DFT results

TiGaSb (space group Fdd2) | rev-vdW-DF2 (remark: doubtful: it includes the strain energy of another functional's geometry) | formation energy from the elements -0.3 eV atom⁻¹
Pb3Sn, (0001) thin film, about 11 Å thick, with Ge for the outermost Pb | DFT (LDA) | workfunction 4.6 eV
BiSbSeTe2 (space group P21/m), free-standing 2D crystal, 1 layer | r2SCAN+D3(BJ) | CBM effective mass 0.11 m_0
Mg2SnSiN4 (space group I-4), substitutional In on the Si site, under +3% of biaxial strain in the (001) plane, 1 in 4 | DFT-PBEsol | substitution energy 5.5 eV
gamma-GaSe (space group R3m), free-standing 2D crystal, 3 layers | HSE06@PBE | ionization potential (IP) 5.7 eV; vs expt.: GaSe (P-6m2): ionisation energy 5.4 eV (ultraviolet photoemission in ultrahigh vacuum)
TaGe2(0001) slab (space group P6222), 13.5 Å film | SevenNet-l3i5 (machine-learned potential) | surface energy 1.3 J m⁻²
PdNiGeSi (space group P21/m), (010) surface, 3.4 Å film | SevenNet-0 (machine-learned potential) | surface energy 0.9 J m⁻²
W2S3Se (space group P3m1), neutral H interstitial, 24-atom cell, from the pure elements | rev-vdW-DF2 | energy of formation 1.7 eV